Calculated properties

formula	space group	measured	functional	cell volume per atom [Å³/atom]
BaAuIn2	Cmcm	-	GGA-PBE	29.4
CrVF6	R-3	-	r²SCAN	11.9
FeHfTa2O8	P2	-	GGA-PBE	12.0
HfOSe	P213	-	r²SCAN+rVV10	16.1
Ho5Ni3Be	C2/m	-	r²SCAN	20.9
PbTa2S2	P-3m1	-	r²SCAN+rVV10	20.8
NaBa3CoVO8	P3m1	-	r²SCAN	15.8
LiSrSeF	P4/nmm	-	HSEsol	18.4
PbO2 (lead(IV) oxide)	P-62c	PbO2 (P42/mnm): volume = 13.87 Å³/atom (diffraction)	GGA-PBE	15.0
Rb8LaFe	Fmmm	-	r²SCAN	72.9
Y2Fe3Pt	R-3m	-	GGA-PBE	17.0
Co9H	C2/m	-	r²SCAN	9.8
KNaHgTe2	P2/m	-	r²SCAN	34.8
Y2HfPt3	Immm	-	r²SCAN	20.7
pyrite-type PtBi2	Pa-3	volume = 25.08 Å³/atom (diffraction)	r²SCAN+rVV10	25.4
Gd3AuO4F2	P-1	-	r²SCAN	15.2